formula & symmetry & case & method & remark & largest atomic spin magnetic moment [μ_B] & measured \\
\hline
NiAs-type CrTe & P63/mmc & - & HSE03 & - & 3.961 & ordered moment 2.45 μB (NiAs type, for Cr) \\
HfGeO4 & I41/a & Sc substituting for Hf, 1 in 4 & GGA-PBE & - & 0.073 & - \\
Cd2ZnCuGe2O8 & Pm & - & DFT-LDA & - & 0.572 & - \\
trigonal magnesium germanium nitride (MgGeN2) & P3m1, No. 156 & neutral Ge antisite on the Mg site (Ge_Mg), 36-atom supercell & r2SCAN+D3(BJ) & - & 0.000 & - \\
hexagonal ordered Ge1.5Si1.5N4 & P-6, No. 174 & neutral missing N atom (v_N) (next to 3 Si), 28-atom supercell & RPBE & - & 0.049 & - \\
monoclinic NbTiO4 & P21/c, No. 14 & (001) surface, 7.6 Å thick layer & GGA-PBE & doubtful & 0.515 & - \\
MnCr2S4 & Fd-3m & - & GGA-PBE & - & 4.192 & ordered moment 4.7 μB (powder, for Mn, 4.2 K, neutron diffraction) \\
orthorhombic chromous iodide & - & - & HSE06 hybrid DFT & - & 3.829 & ordered moment 2.95 μB (for Cr, 8 K, time-of-flight neutron powder diffraction) \\